DFT results

HSEsol gives chalcopyrite MgSiAs2 a calculated largest energy gap near the Fermi level of 1.743 eV and a calculated HOMO-LUMO energy gap ΔEHL of 1.743 eV. As measured, it has a band gap of 1.83 eV.

HSE predicts that a neutral La vacancy in LaLuAl2O6 (Imm2) (40-atom cell) has a calculated largest energy gap near the Fermi level of 4.545 eV, a calculated HOMO-LUMO energy gap ΔEHL of 0.266 eV, a net spin magnetisation per cell of 3 μB and a largest local spin magnetic moment μ_spin of 0.686 μB.